First-principles data

[GGA-PBE] Co2Cu3 in R-3m, biaxial ε∥ = +1%, (0001) plane: net moment = 0.64 μB/atom
[GGA-PBEsol] FeCoNi in P3m1, +2.4% [0001]/[1-100] shear strain: net moment = 1.61 μB/atom; vs lab value: unstrained Fe0.3333Co0.3333Ni0.3333 (alloy, Fm-3m): saturation moment per atom 1.7 μB (5 K, SQUID magnetometry)
[r²SCAN] MnFeTi2O6 in R3, at 3 GPa: net moment = 0.10 μB/atom
[GGA-PBEsol] normal spinel NiAl2O4, +1.5% [110] uniaxial strain, lateral dimensions fixed: net moment = 0.29 μB/atom
[PBE+U] Fe5B3O9F in Cm: net moment = 0.22 μB/atom
[r²SCAN] Ba5Nb2V2O15 in P-3m1: net moment = 0.00 μB/atom
[r2SCAN+rVV10] PdMn in P4/mmm, on the lattice of NiMn: net moment = 2.22 μB/atom
[LDA] RuNbO4 in Cmmm: net moment = 0.00 μB/atom
[r²SCAN] CrFeTeO6 in P42nm: net moment = 0.22 μB/atom
[GGA-PBE] NaMnAsO4 in Pnma, +1.2% shear strain between [010] and [100] (remark: not the ground state): net moment = 0.71 μB/atom
[GGA-PBEsol] MnSnTa2O8 in C2/m, +1.6% biaxial strain in the (100) plane: net moment = 0.42 μB/atom
[MS2] rocksalt CoO in Fm-3m (remark: not the ground state): net moment = 1.33 μB/atom
[GGA-PBE] VSnS2Se2, two-dimensional (2D) nanosheet, uniaxial strain of +1.5% in the sheet plane, transverse to the shortest primitive vector: net moment = 0.14 μB/atom
[PBE+U] R-MnO2, (001) plane strained biaxially by +3%, remaining dimensions unchanged: net moment = 0.00 μB/atom
[GGA-PBE] Y5Co2Al2 in Pbam: net moment = 0.00 μB/atom
[PBE+U] EuH2 in Fm-3m: net moment = 2.33 μB/atom
[PW91] MnFeTe2, sheet, -1% uniaxial strain in its plane, at right angles to a shortest lattice vector: net moment = 0.95 μB/atom
[GGA-PBEsol] MnCoB2 in P21/m (remark: not the ground state; doubtful): net moment = 0.00 μB/atom; vs lab value: Co0.5Mn0.5B (alloy, Pnma): saturation moment per atom 0.4245 μB (VSM)
[GGA-PBE] Re3VS5Se3 in P3m1: net moment = 0.00 μB/atom
[GGA-PBEsol] Mn2NF in R-3m (remark: not the ground state): net moment = 0.96 μB/atom
[r²SCAN] Fe2BiSb2O7 in P21: net moment = 0.07 μB/atom
[GGA-PBEsol] NiCu in Pmmn: net moment = 0.11 μB/atom
[PBE+U] CsCoHfF7 in Cmcm: net moment = 0.30 μB/atom
[WC] Fe2PtNi in P2/m, [010] axis strained uniaxially by -1.5%: net moment = 1.62 μB/atom